r2SCAN+rVV10 predicts that CaBi2Te4 (R-3m) (remark: no self-trapped carrier was found) has an electron self-trapping energy of 0.00 eV and an electron self-trapping energy at a metal or metalloid site of 0.00 eV.
r2SCAN+U predicts that La16YNi7Ir8O48 (P-1) has a ΔHf of -2.56 eV atom⁻¹.
HSE06, as a correction to r2SCAN+rVV10 gives the (111) surface of K3BiTe3 (P213) an IP (HSE06) of 4.20 eV and a HSE06 electron affinity of 2.06 eV.
r2SCANh predicts that AgAuTeS3 (P21/m) has a volume per atom of 23.5 A^3/atom.
r2SCAN gives Ba5Bi3O11 (Amm2) a mass per unit volume of 7.05 g cm⁻³, a decomposition energy ΔEd (compound minus competing phases) of 75 meV/atom, a cohesive energy (E_coh) of 4.64 eV atom⁻¹ and a DOS at the Fermi level of 0.03 per eV per atom.
band alignment (HSE06, as a correction to r2SCAN+rVV10) predicts that the (100) orthorhombic HoMnO3 surface (remark: 4f levels left out) has a HSE06 limiting injection barrier from Si of 0.16 eV, an energy barrier for hole transfer from silicon at the most stable face with the HSE06 hybrid functional of 0.16 eV and a ΔEc relative to Si (HSE06, lowest-energy surface) of 1.33 eV.
r2SCAN+rVV10 gives the (001) Cs2Mg3SnP4 surface (Ibam) a valence band maximum below the vacuum level of 2.40 eV.
r2SCAN predicts that the (110) LiPd6Pb surface (Fm-3m) has a work function φ of 4.40 eV.
r2SCAN gives Zr10Ir3Pt3 (P-62m) a mass per unit volume of 10.99 g cm⁻³, a decomposition energy ΔEd (compound minus competing phases) of 29 meV/atom, a cohesive energy (E_coh) of 6.81 eV atom⁻¹ and a DOS at the Fermi level of 0.94 per eV per atom.
r2SCAN+rVV10 gives Zn2GeSiAs4 (I-4) a mass per unit volume of 5.07 g cm⁻³, a decomposition energy ΔEd (compound minus competing phases) of 0 meV/atom and a cohesive energy (E_coh) of 3.30 eV atom⁻¹.
r2SCAN+rVV10 predicts that Th3P4-type La3Se4 has a mass per unit volume of 6.55 g cm⁻³, a decomposition energy ΔEd (compound minus competing phases) of 6 meV/atom, a cohesive energy (E_coh) of 5.68 eV atom⁻¹ and a DOS at the Fermi level of 0.94 per eV per atom.
r2SCAN+rVV10 predicts that α-LiMgP has a bulk modulus K of 58 GPa.
PBEsol predicts that Li4TaO5 (I4/m) has a maximum local magnetic moment of 0.22 Bohr magnetons, a μ0M of 0.13 T, a magnitude of the spin polarization at the Fermi level of 100 % and a magnetic energy difference ΔE = E_other − EFM (lowest-energy other order) of 9 meV per magnetic atom.
r2SCAN predicts that NbW8 (R-3) has a bulk modulus K of 302 GPa.
HSE06 gives Ga8RuTa7F48 (P1) a calculated band-gap energy of 1.61 eV.
r2SCAN+rVV10 predicts that the (10-10) surface of Pr3TaO4I6 (P63/m) (remark: 4f levels left out) has a semilocal IP of 6.42 eV and an electron affinity Eea calculated with a semilocal XC functional of 4.36 eV.
r2SCAN gives CuCdIn (Fmmm) a surface energy of the most stable facet and termination of 0.53 J m-2.
band alignment (HSE06, as a correction to r2SCAN+rVV10) predicts that the (110) surface of ZnSiAsP (I212121) has a minimum band offset relative to CdTe (HSE06) of -0.10 eV, a HSE06 valence band offset (hole barrier) from CdTe at the most stable surface of -0.10 eV and an electron injection barrier from CdTe at the most stable face (HSE06) of 0.32 eV.
r2SCAN+U predicts that Ba7La16Cu4CoPt4O40 (P1) (remark: the magnetic order is undecided) has a net spin moment of 0.01 μB per atom.
r2SCAN predicts that the (11-21) CeIr2B surface (P6_222) (remark: perhaps lowered by a distortion) has a specific surface energy of 1.59 J m-2.
r2SCAN+rVV10 gives CuGaGeS4 (I-4) a bulk modulus K of 54 GPa.
HSE06 gives Gd2S3-type Sc2O3 a calculated band-gap energy of 3.97 eV. As measured, Sc2O3 (bixbyite, Ia-3) has a band gap of 6.3 eV.
G₀W₀@r2SCAN gives Li2ZnSnS4 (Pc) (start: r²SCAN) a G0W0-corrected r2SCAN minimum direct band gap of 3.97 eV and an Eg,dir − Eg (G0W0 on r2SCAN) of 0.00 eV. In experiments on it, the band gap is 2.87 eV (powder, diffuse reflectance).
r2SCAN gives the (111) Cu3Au-type ZrIr3 surface a specific surface energy of 2.59 J m-2.